InAl₅P₅Sb in Cm, substitutional germanium impurity at the phosphorus site (site 2 of 5), on 1 of 15 sublattice sites | HSE06 | calculated widest gap near the Fermi level: 0.945 eV | calculated gap between filled and empty levels: 0.000 eV
double perovskite Rb₂NaInF₆ | DSH | calculated widest gap near the Fermi level: 11.80 eV | calculated gap between filled and empty levels: 11.80 eV
Cu₂CdGeS₃Te in Cm, substitutional manganese impurity at the copper site, on 1 of 8 sublattice sites | HSE06 (remark: doubtful: the moment doesn't fit the electron count, so bands are partly filled on this k-mesh) | calculated widest gap near the Fermi level: 0.960 eV | calculated gap between filled and empty levels: 0.000 eV | net spin moment of the cell: 4.75 μB | largest spin moment on one atom: 4.370 μB
Nb2Ga3Al3 in P-4m2, neutral Ga-on-Nb antisite, 32-atom cell | B1WC (remark: doubtful) | calculated widest gap near the Fermi level: 0.331 eV | calculated gap between filled and empty levels: 0.331 eV
ordered Sn₀.₂Ge₀.₈S₀.₄Te₀.₆ in Cm, substitutional oxygen impurity at the sulfur site (3-fold site), on 1 of 6 sublattice sites | HSE06 (remark: doubtful: the cells may differ in a second way, such as a distortion that only some of them made, so their differences needn't come from the stated change) | calculated widest gap near the Fermi level: 1.102 eV | calculated gap between filled and empty levels: 1.102 eV
In8P5Sb3 in Pm | revPBE0+SOC | calculated widest gap near the Fermi level: 0.582 eV | calculated gap between filled and empty levels: 0.582 eV
M'-type GdTaO₄, substitutional chromium impurity at the tantalum site, on 1 of 4 sublattice sites | DD-r2SCANH (remark: doubtful) | calculated widest gap near the Fermi level: 2.887 eV
SbTeCl in P3m1, neutral antisite tellurium on the chlorine sublattice, calculated in a cell of 27 atoms | HSE06+D3(BJ) | calculated widest gap near the Fermi level: 0.643 eV | calculated gap between filled and empty levels: 0.000 eV | net spin moment of the cell: 1 μB | largest spin moment on one atom: 0.314 μB
ordered ZnS₀.₂₅Te₀.₇₅ in Cm, substitutional aluminum impurity at the zinc site (site 4 of 4), Al doping level: 12.5% | HSE06 | calculated widest gap near the Fermi level: 1.439 eV | calculated gap between filled and empty levels: 0.000 eV
ZrTaN₃ in Pnma | PBEsol0 | calculated widest gap near the Fermi level: 1.030 eV | calculated gap between filled and empty levels: 1.030 eV
ordered BeHg₀.₅Zn₀.₅Te₂ in P3m1, substitutional bismuth impurity at the tellurium site (next to 1 Be and 3 Zn), on 1 of 16 sublattice sites | HSE06 | calculated widest gap near the Fermi level: 1.194 eV | calculated gap between filled and empty levels: 0.000 eV
SrHOI in P6₃mc, neutral oxygen self-interstitial, calculated in a cell of 32 atoms | HSE06 | calculated widest gap near the Fermi level: 3.487 eV | calculated gap between filled and empty levels: 3.487 eV
stannite Cu₂CdGeSe₄, substitutional boron impurity at the germanium site, on 1 of 8 sublattice sites | r2SCAN | calculated widest gap near the Fermi level: 0.265 eV | calculated gap between filled and empty levels: 0.000 eV; vs measured: undoped Cu2CdGeSe4 (I-42m): band gap = 1.29 eV (300 K)
ordered Mg₀.₂Zn₀.₈Se in I-4, neutral selenium-site vacancy (next to 4 Zn), calculated in a cell of 30 atoms | DD-PBE0 | calculated widest gap near the Fermi level: 2.594 eV | calculated gap between filled and empty levels: 2.594 eV
YAlO₃ in R-3c, neutral aluminum-site vacancy, calculated in a cell of 40 atoms | HSE06 | calculated widest gap near the Fermi level: 5.316 eV | calculated gap between filled and empty levels: 0.738 eV | net spin moment of the cell: 3 μB | largest spin moment on one atom: 0.372 μB
LaAlB₂O₆ in R-3 | HSE06 | calculated widest gap near the Fermi level: 7.114 eV | calculated gap between filled and empty levels: 7.114 eV
AgSe2NbO7 in Cmcm | HSE06+D3(BJ) | calculated widest gap near the Fermi level: 2.909 eV | calculated gap between filled and empty levels: 2.909 eV; vs measured: band gap = 3.12 eV (powder, 295 K, diffuse reflectance)
Bi₂OS₂ in P4/nmm, substitutional antimony impurity at the bismuth site (4-fold site), Sb doping level: 5% | LDA (remark: doubtful) | calculated widest gap near the Fermi level: 0.863 eV | calculated gap between filled and empty levels: 0.863 eV; vs measured: undoped Bi2OS2 (tetragonal layered, CeOBiS2 type, P4/nmm): band gap = 0.99 eV (powder, diffuse reflectance)
Bi₂Si₃O₉ in P6₃/m, substitutional hydrogen impurity at the oxygen site (next to 2 Si), on 1 of 18 sublattice sites | PBEsol | calculated widest gap near the Fermi level: 2.743 eV | calculated gap between filled and empty levels: 0.000 eV
Ag₂GeSTe₂ in Cm, substitutional magnesium impurity at the silver site, on 1 of 12 sublattice sites | HSE06 | calculated widest gap near the Fermi level: 0.356 eV | calculated gap between filled and empty levels: 0.000 eV
Sc₂InF₇ in Cmmm, neutral fluorine self-interstitial, calculated in a cell of 30 atoms | HSE06 | calculated widest gap near the Fermi level: 2.678 eV | calculated gap between filled and empty levels: 1.966 eV | net spin moment of the cell: 1 μB | largest spin moment on one atom: 0.270 μB
3R beta-CuCNS in R3m, substitutional germanium impurity at the sulfur site, on 1 of 8 sublattice sites | HSE06 | calculated widest gap near the Fermi level: 1.707 eV | calculated gap between filled and empty levels: 0.000 eV; vs measured: CuCNS (β, R3m): optical gap = 3.6 eV (p-type, absorption edge at 345 nm, diffuse reflectance)
ordered Cd₀.₅Hg₀.₅S₀.₅Te₀.₅ in R3m, neutral tellurium-site vacancy (next to 3 Cd and 1 Hg), calculated in a cell of 32 atoms | r2SCAN0 | calculated widest gap near the Fermi level: 1.214 eV | calculated gap between filled and empty levels: 1.214 eV
Ag2CdSiS2Se2 in C2 | HSE12 | calculated widest gap near the Fermi level: 2.062 eV | calculated gap between filled and empty levels: 2.062 eV
Zr₃GeO₈ in I-42m | DD-r2SCANH | calculated widest gap near the Fermi level: 6.484 eV | calculated gap between filled and empty levels: 6.484 eV
Hf₃SnO₈ in P2, substitutional vanadium impurity at the hafnium site (site 1 of 3), on 1 of 6 sublattice sites | DD-RSH-CAM (remark: doubtful) | calculated widest gap near the Fermi level: 5.425 eV
MgCdZn₄Te₆ in P3m1, substitutional silver impurity at the zinc site (site 4 of 4), on 1 of 12 sublattice sites | N12 | calculated widest gap near the Fermi level: 0.870 eV | calculated gap between filled and empty levels: 0.000 eV
ordered Sn₀.₂₅Ge₀.₁₈₇₅Si₀.₅₆₂₅ in Pm, neutral germanium self-interstitial, calculated in a cell of 32 atoms | r2SCAN | calculated widest gap near the Fermi level: 0.260 eV | calculated gap between filled and empty levels: 0.000 eV
h-YInO₃, substitutional ruthenium impurity at the indium site, on 1 of 6 sublattice sites | HSE06 | calculated widest gap near the Fermi level: 1.657 eV | calculated gap between filled and empty levels: 1.657 eV | net spin moment of the cell: 3 μB; vs measured: undoped YInO3 (P63cm): band gap = 3.8 eV (powder, diffuse reflectance edge)
Rb₂IrO₂F₄ in C2/m, substitutional selenium impurity at the oxygen site, on 1 of 8 sublattice sites | r2SCAN0 (remark: doubtful) | calculated widest gap near the Fermi level: 2.719 eV
Al₂O₃ in Cm, neutral oxygen-site vacancy (3-fold site), calculated in a cell of 30 atoms | evGW0@r2SCAN | calculated widest gap near the Fermi level: 6.808 eV | calculated gap between filled and empty levels: 6.808 eV; vs measured: undoped Al2O3 (phase not stated): band gap = 8.8 eV
HfPt₂S₃Se₃ in P3m1, substitutional tellurium impurity at the selenium site (site 2 of 3), on 1 of 12 sublattice sites | HSEsol | calculated widest gap near the Fermi level: 0.479 eV | calculated gap between filled and empty levels: 0.479 eV